How well do first-principles methods describe YbBi2O4Cl (P4/mmm)?

Volume: calculated: r2SCAN meta-GGA 16.46 Å³/atom; DFT (PBE) 17.25 Å³/atom; MACE-MPA-0 (machine-learned potential) 17.71 Å³/atom | experiment: 16.21 Å³/atom (diffraction)
Net moment: calculated: r2SCAN meta-GGA 0 μB/atom | experiment: 0.225 μB (saturation moment per atom, tetragonal P4/mmm, powder, in a saturating field, 0.4 K, isothermal magnetization up to 70 kOe)
Lattice constant a: calculated: DFT (PBE) 3.899 Å; r2SCAN meta-GGA 3.861 Å | experiment: 3.82 Å (tetragonal P4/mmm, 30 K, time-of-flight neutron powder diffraction)
Lattice constant c: calculated: DFT (PBE) 9.076 Å; r2SCAN meta-GGA 8.898 Å | experiment: 8.856 Å (diffraction); 8.817 Å (tetragonal P4/mmm, 30 K, time-of-flight neutron powder diffraction)